DFT results

ZrNbC in P3m1, 1 + 1 superlattice; r2SCAN; ΔEf -0.64 eV per atom
Ta2Pd5Ir5 in P2/c, 2 + 2 superlattice; r2SCAN; ΔEf -0.35 eV per atom
trigonal ordered Al0.5Ga0.5N in P3m1, superlattice with a 3 + 3 repeat; r2SCAN; effective mass of electrons 0.27 mₑ
orthorhombic Nb2Al3Pt3 in Pmmm, superlattice with a 1 + 1 repeat; LDA; electronic DOS in a window of about ±0.4 eV centered on the Fermi energy 0.723 states/eV per atom
WCo4Cu in F-43m; v2-sregTM; reflectance at 589 nm 65.52 %; refractive index at 589 nm 3.328; imaginary part of the refractive index at 589 nm 4.458; refractive index at 193 nm 1.066; imaginary part of the refractive index at 193 nm 2.431
Mg2ZnAs2 in P3m1; LDA (remark: doubtful: it includes the strain energy of another functional's geometry); ΔEf -0.47 eV per atom
Sr2Ni4GaGe in Pmm2, 1 + 1 superlattice; PET-OMat-S (machine-learned potential); ΔEf -0.37 eV per atom
monoclinic ZnCdSb2P2 in Pm, superlattice with a 1 + 1 repeat; r2SCAN; cell volume per atom 22.0 Å³/atom
tetragonal Os4Ga in I4/m; r2SCAN; electronic DOS in a window of about ±0.4 eV centered on the Fermi energy 0.925 states/eV per atom
tetragonal BaCaCuZn4Ge3 in P-4m2, superlattice with a 2 + 2 repeat; PBEsol; calculated band gap 0.00 eV
tetragonal W2RhAg in P4/mmm; rVV10 (remark: doubtful: it includes the strain energy of another functional's geometry); ΔEf 0.41 eV per atom
Y2MoO2 in I4/mmm; r2SCAN; Debye temperature ΘD from the average sound velocity 343.1 K
triclinic Ag2SnAsSe2S2 in P1, superlattice with a 1 + 1 repeat; PET-OMAD-S (machine-learned potential); highest Gamma-point phonon wavenumber of the calculated cell 228.4 cm-1
ordered GaTe0.5Se0.5, two-dimensional (2D) nanosheet, bilayer, one layer rotated by 180°, Se at the hollow site; HSEsol; calculated band gap 1.68 eV
tetragonal barium dioxide in I4/mmm; r2SCAN; effective mass of electrons 0.57 mₑ
tetragonal CdTiGa2 in P4/mmm; r2SCAN; a-axis lattice constant 4.115 Å; c 3.943 Å; ρ_calc 7.455 g/cc; avg. NN distance rNN 2.850 Å; average distance from Ga to its 12 nearest neighbors 2.870 Å
hexagonal BaZrAs2 in P63/mmc; SevenNet-0 (machine-learned potential); cell volume per atom 27.6 Å³/atom
rhombohedral Ir3Au2 in R-3m; MS0; electronic DOS in a window of about ±0.4 eV centered on the Fermi energy 0.994 states/eV per atom
ordered Sn0.5Ge0.5Te, two-dimensional (2D) nanosheet; PBEsol (remark: doubtful); IP 4.79 eV
rhombohedral K2TaNbO6 in R3m, superlattice with a 1 + 1 repeat; HSE06 (remark: doubtful); hole effective mass (harmonic mean over directions) 1.413 mₑ
CaCuAuSn2 in P2/c, 2 + 2 superlattice; r2SCAN; average distance from Cu to its 6 nearest neighbors 2.642 Å; average distance from Au to its 6 nearest neighbors 2.752 Å
FeB-type TiSi in Pnma; r2SCAN; a-axis lattice constant 6.507 Å; lattice constant b 3.635 Å; c 4.992 Å; ρ_calc 4.273 g/cc; avg. NN distance rNN 2.477 Å; average distance from Ti to its 7 nearest neighbors 2.620 Å; vs expt.: a = 6.55, b = 3.64, c = 4.99 Å (published cell of synthetic TiSi, on the paper's own axes), density 4.21 g/cm³ (X-ray)
orthorhombic TaTiMn4B2 in Amm2, superlattice with a 1 + 1 repeat; LDA; electronic DOS in a window of about ±0.4 eV centered on the Fermi energy 0.879 states/eV per atom; maximum atom-resolved spin moment 0.000 μB
MnPtS4 in C2/m; r2SCAN+rVV10; threshold energy for strong absorption (10 per micrometer) 1.126 eV; reflectance at 589 nm 40.88 %; refractive index at 589 nm 3.634; imaginary part of the refractive index at 589 nm 1.764; refractive index at 193 nm 1.592; imaginary part of the refractive index at 193 nm 1.089
Ga2SbAs in P3m1, 3 + 3 superlattice; r2SCAN; calculated band gap 0.00 eV; vs expt.: GaAs0.5Sb0.5 (alloy, F-43m): band gap 0.81 eV
monoclinic CoPdPt6Si4 in Pm; HSE06; cell volume per atom 14.1 Å³/atom
trigonal NaAgCdS2 in P3m1; WC; ΔEf -0.61 eV per atom
orthorhombic CaNiPdGeSi in Pma2, superlattice with a 2 + 2 repeat; r2SCAN; ρ_calc 6.047 g/cc; avg. NN distance rNN 2.501 Å; a-axis lattice constant 5.855 Å; lattice constant b 9.669 Å; c 5.936 Å; average distance from Ni to its 4 nearest neighbors 2.335 Å
TiRh2Si in I4/mmm; vdW-DF-cx (remark: doubtful: it includes the strain energy of another functional's geometry); ΔEf -0.92 eV per atom
rhombohedral Zr2B in R-3m; TM (remark: doubtful: it includes the strain energy of another functional's geometry); ΔEf -0.53 eV per atom
orthorhombic ZrCuSi in Pnma; r2SCAN; electronic DOS in a window of about ±0.4 eV centered on the Fermi energy 0.413 states/eV per atom
orthorhombic Mg2SiGeO6 in Amm2, superlattice with a 2 + 2 repeat; MACE-MPA-0 (machine-learned potential); B0 184 GPa